Compound	Symmetry	Case	measured	Method	B0 [GPa]
TiNbFe₃Pt₃	Pmmm, orthorhombic	2:2 superlattice	-	MACE-MPA-0 (machine-learned potential)	208
ordered Hf₀.₅Zr₀.₅In₃	P4/nmm, tetragonal	2:2 superlattice	-	PET-OMat-S (machine-learned potential)	75
SrLiP	P6̄m2, hexagonal	-	-	PET-OMat-S (machine-learned potential)	41
LuScNAs	P2/m, monoclinic	1:1 superlattice	-	PET-OMat-S (machine-learned potential)	118
SrMg₂CuIn	I4mm, tetragonal	-	-	MACE-MPA-0 (machine-learned potential)	34
InBiSe₂	R3̄m, rhombohedral	-	-	r²SCAN	38
2H-ZnS	-	-	bulk modulus 80 GPa (energy-dispersive x-ray diffraction in a diamond anvil cell)	WC	73
La₂TeSO₂	Aem2, orthorhombic	2:2 superlattice	-	SevenNet-l3i5 (machine-learned potential)	69
cubic CaSiO₃ perovskite	-	-	bulk modulus 236 GPa (perovskite, X-ray diffraction compression)	AFQMC	244
Mo₂NiPt	P2/m, monoclinic	2:2 superlattice	-	SevenNet-0 (machine-learned potential)	239
Ti4GeB2P	P-6m2	-	-	PET-OMat-S (machine-learned potential)	137
LaZrCo₂SiGe	P2/m, monoclinic	1:1 superlattice	-	MACE-MPA-0 (machine-learned potential)	111
ordered FrZn₀.₅Cd₀.₅As	P6̄m2, hexagonal	1:1 superlattice	-	HSE	28
BaSrCaSnO	Pmm2, orthorhombic	2:2 superlattice	-	MACE-MPA-0+D3(BJ) (machine-learned potential)	49
Cd2SeS	P3m1	2 + 2 superlattice	-	r²SCAN	56
MgAsP	I2₁2₁2₁, orthorhombic	1:1 superlattice	-	SG4	41